Computed values

r²SCAN gives the Hf$_{2}$ZrIrN(110) surface (Cmcm) (9.3 Å film) a DOS within ~0.2 eV of E$_{F}$ of 0.696 states/eV per atom.

PBEsol+DMFT gives a neutral sulfur vacancy (V$_{S}$) (site 2 of 3) in TiSn$_{3}$S$_{7}$Se (R3m) (24-atom cell) a maximum PM-phase persistent d-shell moment of 0.000 μB and a largest equal-time local magnetic moment of any d shell of 1.451 μB.

In experiments on Mn3SnC (Pm-3m), a = 3.994 Å (cubic antiperovskite, 300 K, powder XRD). r²SCAN gives Mn3SnC (Pm-3m) a unit-cell edge length a of 4.146 angstrom.

HSE predicts that HfMoO$_{5}$ (C2/c) (remark: doubtful: it relaxed to a cell whose proportions differ from the given one's by over 8%) has a V/N of 17.2 A^3/atom.

MACE-MPA-0+D3(BJ) (machine-learned potential) gives a lead dopant on a gallium site (Pb$_{Ga}$) in In$_{3}$GaP$_{4}$ (P-4m2) (1 in 4) a substitutional energy of 1.70 eV.

BEEF-vdW predicts that Sr$_{2}$Ir$_{2}$CuSi$_{3}$ (Amm2) has a DOS within ~0.2 eV of E$_{F}$ of 0.447 states/eV per atom.

r²SCAN predicts that Br substituting for Te (site 2 of 2) in ScTe (P63/mmc) (1 in 16) has a unit-cell edge length a of 4.133 angstrom, a cell parameter along the c axis of 13.74 angstrom, an average nearest-neighbor distance at the 6-coordinate dopant site of 3.158 angstrom and a lattice volume change on a per-atom basis of 0.003 %.

r²SCAN predicts that KGeO$_{6}$I (P312) has a theoretical E$_{g}$^dir of 3.583 eV.

OFR2 predicts that a hafnium dopant on a vanadium site (Hf$_{V}$) in D022 VAl$_{3}$ (1 in 9) has a DOS within ~0.4 eV of E$_{F}$ of 0.294 states/eV per atom.

HSE gives MoRu$_{7}$ (P-6m2) (remark: doubtful: it includes the strain energy of another functional's geometry) a formation enthalpy of 0.04 eV atom⁻¹.

r²SCAN-L gives a phosphorus dopant on an arsenic site (P$_{As}$) (4-fold site) in LaCoNiAs$_{2}$ (Cmme) (1 in 12) (remark: doubtful: it includes the strain energy of another functional's geometry) a substitutional energy of -0.53 eV.

optPBE-vdW gives AgCuTl$_{2}$Cl$_{6}$ (I4/mmm) a DOS within ~0.2 eV of E$_{F}$ of 0.198 states/eV per atom.

PBEsol+D3(BJ) predicts that a neutral indium vacancy (V$_{In}$) in Zr$_{6}$InAl (Pm-3) (32-atom cell, from the pure elements) has a defect formation enthalpy ΔH$_{f}$ of 4.01 eV.

GGA-PBEsol gives a germanium dopant on a silicon site (Ge$_{Si}$) in Ta$_{2}$RuSi$_{2}$ (C2/m) (1 in 12) a substitutional energy of 0.88 eV.

GGA-PBEsol gives the Mg$_{2}$Cd$_{3}$S$_{3}$Se$_{2}$(100) surface (Imm2) (4.2 Å film) a theoretical bandgap of 2.21 eV.

HSE predicts that the Pd$_{8}$Zn$_{2}$As(001) surface (Immm) (13.2 Å film) has a DOS within ~0.2 eV of E$_{F}$ of 0.260 states/eV per atom.

GGA-PBEsol predicts that the LaRhSi$_{2}$(001) surface (Cmcm) (4.2 Å film) has a specific surface energy of 1.49 J/m^2.

r²SCAN predicts that Sr4PoS3 (Pm-3m) has a bulk modulus B$_{0}$ of 44 GPa.

r²SCAN+SOC gives a neutral strontium vacancy (V$_{Sr}$) in Sr$_{2}$Au$_{4}$InGa$_{3}$ (P-4m2) (30-atom cell, from the pure elements) (remark: doubtful: it includes the strain energy of another functional's geometry) a defect formation enthalpy ΔH$_{f}$ of 3.56 eV.

In the lab, YbB12 (phase not stated) shows a work function of 4.2 eV (compact sample, effective value at 1900 K, thermionic emission). TASK predicts that the YbB$_{12}$(001) surface (Fm-3m) (7.5 Å film) has a work function of 4.81 eV.

r²SCAN gives a tungsten dopant on a germanium site (W$_{Ge}$) in GeSe$_{2}$ (I-42d) (1 in 10) a substitutional energy of 1.12 eV.

r²SCAN predicts that the V$_{3}$Zn$_{3}$Al(0001) surface (P6$_{3}$/m) (4.3 Å film) has a work function of 4.58 eV.

Experimentally, AgSbS2 (phase not stated) has a band gap of 1.72 eV. HSE gives AgSbS$_{2}$ (Pnma) a theoretical bandgap of 1.95 eV.

GGA-PBEsol predicts that K4AgAu3Zr2S8 (C2) has a density of 4.779 g/cc, a mean nearest-neighbour (NN) spacing of 2.657 angstrom, a unit-cell edge length a of 11.77 angstrom, a unit cell dimension b of 11.85 angstrom, a cell parameter along the c axis of 7.089 angstrom and a conventional-cell β of 114.5 degrees.

r²SCAN predicts that Fr$_{3}$HBr$_{2}$ (P-3m1) has a V/N of 46.2 A^3/atom.

GGA-PBEsol predicts that BaMgY$_{2}$O$_{5}$ (Immm) has a conduction-band effective mass of 0.70 m₀.

GGA-PBEsol predicts that In$_{2}$Ga$_{2}$STe$_{3}$ (R3m) has a bulk modulus B$_{0}$ of 50 GPa.

SG4 gives the CdZn$_{2}$S$_{2}$Te(11-20) surface (P3m1) (10.2 Å film) (remark: doubtful: it includes the strain energy of another functional's geometry) a specific surface energy of 0.26 J/m^2.

r²SCAN predicts that a tin dopant on a gallium site (Sn$_{Ga}$) in LaIr$_{2}$Ga$_{2}$ (I4/mmm) (1 in 10) has a unit-cell edge length a of 4.317 angstrom, a cell parameter along the c axis of 10.29 angstrom, an average nearest-neighbor distance at the 5-coordinate dopant site of 2.628 angstrom and a lattice volume change on a per-atom basis of 1.802 %.

r²SCAN predicts that the Mg$_{2}$Au$_{3}$Ag$_{3}$(100) surface (Immm) (9.6 Å film) (remark: doubtful) has a DOS within ~0.2 eV of E$_{F}$ of 0.314 states/eV per atom.

r²SCAN+D3(BJ) predicts that a sheet of HfTiSe2Te2 (Cm) (2 layers) has an energy of cleavage of 0.39 J/m^2.

Measurements on undoped AgAlO2 (β, cristobalite type) find a band gap of 2.83 eV. DD-RSH-CAM+SOC gives a thallium dopant on an aluminum site (Tl$_{Al}$) in AgAlO$_{2}$ (P6$_{3}$/mmc) (1 in 8) a theoretical maximum bandgap in the neighbourhood of the Fermi energy of 3.216 eV and a theoretical energy of the lowest unoccupied state relative to the highest occupied state of 3.216 eV.